Simulation summary

Compound; Case; Theory; Result; measured
antifluorite magnesium silicide; +2.4% uniaxial strain along [111], other dimensions held; r²SCAN; theoretical smallest direct gap 2.208 eV; unstrained Mg2Si (antifluorite, Fm-3m): smallest direct gap = 2.27 eV (E0 transition at k = 0, tentative assignment, electroreflectance)
gamma-magnesium silver antimonide; -; PET-OMAD-S (machine-learned potential); "longitudinal speed of sound in a polycrystal 3.633 km/s; transverse speed of sound in a polycrystal 1.566 km/s; elastic Debye temperature 186.4 K"; "MgAgSb (I-4c2): transverse speed of sound = 1.715 km/s; MgAgSb (phase not stated): longitudinal speed of sound = 3708 m/s (polycrystal)"